First-principles data

| formula | symmetry | case | method | atomic volume [Å³ per atom] | experimental value |
|---|---|---|---|---|---|
| Sc3SnO | Pm-3m | - | r2SCAN | 17.4 | - |
| KYS2 | #166 | +2% biaxial strain in the (11-20) plane | PET-OMAD-S (machine-learned potential) | 25.8 | unstrained KYS2 (R-3m): volume 25.54 Å³/atom (293 K, diffraction) |
| NiCu2 | Cmcm | - | HSE06 | 11.4 | - |
| NiCuTe | #216 | - | rMS-RPBEl | 16.3 | - |
| eta-AuSn4 | #68 | +1.6% uniaxial strain along [001] | r²SCAN+SOC | 25.6 | unstrained AuSn4 (Aea2): volume 24.84 Å³/atom (diffraction) |
| AsSb3Se4Te2 | Pm | - | rVV10 | 29.3 | - |
| C2HgN2S2 | #12 | - | HSE06+D3 | 20.7 | volume 20.12 Å³/atom (diffraction) |
| Ta3P5 | #63 | +3% biaxial strain in the (010) plane | PET-MAD-S 1.6 (machine-learned potential) | 19.6 | - |
| CsClF6 | #166 | -1% uniaxial strain along [11-20] | HSE06 | 19.2 | - |
| LaNi2PO | Cmcm | - | PET-MAD-S 1.6 (machine-learned potential) | 13.6 | - |
| Bi2Te2Se | #71 | - | r²SCAN+SOC | 34.5 | - |
| WHfTiO6 | P1 | - | PBEsol | 21.1 | - |
| Al2NP | R3m | - | LDA | 14.5 | - |
| TaNb2Mo2Rh | #107 | at 4 GPa | PBEsol | 15.9 | - |
| Ti4In2CO | #164 | - | PBEsol | 14.3 | - |
| rock-salt HfC | - | - | PBEsol | 12.2 | - |
| Ag2ScSn | #123 | - | rSCAN | 19.9 | - |
| Na2Ta2SeS3 | P3m1 | - | SCAN+rVV10 | 17.9 | - |
| TiTaCr4 | #216 | -1% biaxial strain in the (110) plane | r²SCAN+rVV10 | 13.2 | - |
| Ge3Si | #160 | - | PBEsol | 22.0 | - |
| Rh3Cu | P4/mmm | - | PBEsol | 13.0 | - |
| La2PtCu | #38 | - | MACE-MPA-0 (machine-learned potential) | 25.5 | - |
| Ba2MgF6 | P-3m1 | - | PBEsol | 14.0 | - |
| Pb2CdSnTe4 | R-3m | - | PBEsol | 31.1 | - |